Within r²SCAN, Ti3MoCo2Si2Ge (Imm2) is found to have a density of 6.549 g/cm³, a mean distance to the nearest neighbour of 2.421 Å, a lattice constant a of 6.899 Å, a lattice constant b of 10.86 Å and a lattice constant c of 6.585 Å. Within GGA-PBEsol, monoclinic Rb2HgSe2 (C2/m) is found to have a lowest optical phonon at the zone centre (negative if imaginary) of 26.21 cm⁻¹. trigonal In3Ga4BSb8 (P3m1) (+1.2% uniaxial strain along [11-20]) was studied in r²SCAN, where its energy relative to the unstrained cell equals 0.878 meV/atom and its uniaxial stress, positive in tension equals 0.834 GPa. Within GGA-PBEsol, cubic Y3GeN (Pm-3m) is found to have a density of states within about 0.2 eV of the Fermi level of 0.552 states/eV per atom. Within r²SCAN, BeCdSeTe (P-4m2) is found to have a calculated band gap of 1.72 eV. cubic Ta8V3CrIr4 (Pm-3m) was studied in OFR2, where its calculated band gap equals 0.00 eV. Within HSE06+D3, C6H14N2 (P21/c) (+2.25% biaxial strain in the (001) plane) is found to have a mean electron mass of 1.37 electron masses. Within HSE, monoclinic Sr2Cu2ZrSe5 (C2/m) (+3% uniaxial strain along [010], other dimensions held) is found to have a calculated smallest direct gap of 0.983 eV. Within r2SCAN+D3(BJ), monoclinic BiTaS4 (P2/m) is found to have an energy of formation of -0.83 eV per atom. Within SG4, monoclinic Na2AuCuSe2 (C2/m) is found to have a volume of 25.2 Å³ per atom. orthorhombic SnS (Pmn21) was studied in GGA-PBEsol (remark: doubtful: it includes the strain energy of another functional's geometry), where its energy relative to the P4/nmm structure equals -93.83 meV/atom. Within HSE, double perovskite Ba2FeMoO6 (Fm-3m) (remark: doubtful) is found to have a largest spin moment on one atom of 4.028 μB. In experiments on it, the ordered moment is 4.1 μB (for Fe, 10 K, neutron powder diffraction). Within r²SCAN, rhombohedral Al3MoC4 (R-3m) is found to have an energy of formation of 0.22 eV per atom. Within BEEF-vdW, trigonal TiGe3S4Se4 (P3m1) (at 1 GPa) is found to have a volume of 22.0 Å³ per atom. hexagonal Nb3Co2Al3 (P-62m) was studied in optB88-vdW, where its density of states within about 0.2 eV of the Fermi level equals 0.683 states/eV per atom, its spin polarisation near the Fermi level equals -1.73 % and its largest spin moment on one atom equals 0.638 μB. orthorhombic GaLuO3 (Cmcm) was studied in r²SCAN, where its hole mass (harmonic mean over directions) equals 1.167 m_e. cubic Sr2AgBi (Fm-3m) was studied in PET-OMAD-S (machine-learned potential), where its energy of formation equals -0.63 eV per atom. Within PET-OMAD-S (machine-learned potential), wurtzite-derived BeSiN2 (+1.5% biaxial strain in the (001) plane) is found to have a volume of 8.6 Å³ per atom. When unstrained BeSiN2 (Pna21) is measured, the volume is 8.36 Å³/atom (diffraction). triclinic C10H10Cl2CdN6O2 (P-1) (at 2 GPa) was studied in HSE06+D3(BJ), where its calculated smallest direct gap equals 3.645 eV. trigonal SrCd2N2 (P-3m1) was studied in HSEsol, where its calculated smallest direct gap equals 0.490 eV. trigonal ordered Zn2Sn0.5Si0.5O4 (P3m1) was studied in optPBE-vdW, where its mean electron mass equals 0.26 electron masses. Within vdW-DF2, orthorhombic ordered Mg0.75Zn0.25S0.25Te0.25Se0.5 (Amm2) is found to have a lowest optical phonon at the zone centre (negative if imaginary) of 46.32 cm⁻¹. trigonal TiN2O6F2 (P-3m1) was studied in AK13, where its calculated band gap equals 1.74 eV. Within LDA, rhombohedral Fe8Al3 (R-3m) (spins ferromagnetic) is found to have a density of states within about 0.4 eV of the Fermi level of 0.946 states/eV per atom, a spin polarisation near the Fermi level of -17.47 % and a largest spin moment on one atom of 2.305 μB.